- monoclinic CaMg₅InGa [#15]: DFT-PBEsol (remark: without LO-TO splitting) highest optical phonon frequency at Γ 271 cm⁻¹
- InGeTe3 [R-3]: PBEsol+D3(BJ) (remark: doubtful) orientationally averaged effective hole mass (harmonic average) 0.318 m₀
- V3S2Se4 [P3m1], on the lattice of Mo3S2Se4: PBEsol+DMFT largest screened d-shell local moment in the paramagnetic phase 0.554 μB, largest unscreened (instantaneous) d-shell local moment 1.859 μB, effective mass enhancement 1.575
- tetragonal Rb₂GeClBr₅ [#107], (001) biaxial strain, ε = +1.6%: hybrid DFT (HSE06) electron effective mass 0.46 m₀
- cubic Rb₂AgRuF₆ [#225]: DFT-PBEsol spin polarisation of the electronic states near the Fermi level -99.98 %, maximum local spin moment 0.815 μB
- orthorhombic BaSr₃O₈ [#69], -3% strain along the [001] axis, no transverse cell relaxation: DFT-PBEsol ΔE vs. the undeformed cell 10.61 meV/atom, uniaxial stress σ (positive in tension) -7.306 GPa
- monoclinic Ti₂CdI₄ [#12], (001) biaxial strain, ε = +0.8%: SOGGA V/N 31.5 Å^3/atom
- trigonal Zr₃Se₂Te₄ [#164]: DFT (LDA) (remark: doubtful: it includes the strain energy of another functional's geometry) formation enthalpy -1.01 eV per atom
- cubic NaBaTiBiO₆ [#216], (001) biaxial strain, ε = +1%: GW (G₀W₀@PBE) calculated min. direct gap 2.318 eV
- monoclinic Ta₂Se₅ [#15]: DFT (r2SCAN) mean first-shell distance ⟨R⟩ for the Se site 2.600 Å
- hexagonal Mn₂Co₃Si [#194]: DFT-PBEsol density of electronic states g(E) within roughly 0.4 eV on either side of the Fermi level 1.229 states/eV per atom, spin polarisation of the electronic states near the Fermi level -21.11 %, arithmetic mean of the Voigt and Reuss shear moduli 74.86 GPa, E_Hill 196.3 GPa, second-order elastic constant C11 281.3 GPa, second-order elastic constant C12 140.5 GPa
- tetragonal TaTi [#129], (100) biaxial strain, ε = +3%: BEEF-vdW V/N 18.1 Å^3/atom
- monoclinic Zn₂MoO₄ [#15], +2.4% strain along the [010] axis, no transverse cell relaxation: DFT-PBEsol orientationally averaged effective hole mass (harmonic average) 0.329 m₀, ΔE vs. the undeformed cell 1.953 meV/atom, uniaxial stress σ (positive in tension) 2.319 GPa
- orthorhombic Na₂FeC₅N₆H₄O₃ [#58], (001) biaxial strain, ε = -3%: DFT-PBEsol V/N 13.0 Å^3/atom; vs lab value: unstrained Na2FeC5N6H4O3 (Pnnm): volume = 13.42 Å³/atom (11 K, diffraction)
- orthorhombic RuC [#71]: DFT (LDA) density of electronic states g(E) within roughly 0.2 eV on either side of the Fermi level 0.503 states/eV per atom, Fermi velocity averaged over the Fermi surface 4.298 10⁵ m/s
- InAl3S4 [P63mc], +3% biaxial strain in the (0001) plane, other dimensions held: HSE06+D3 calculated band gap 2.13 eV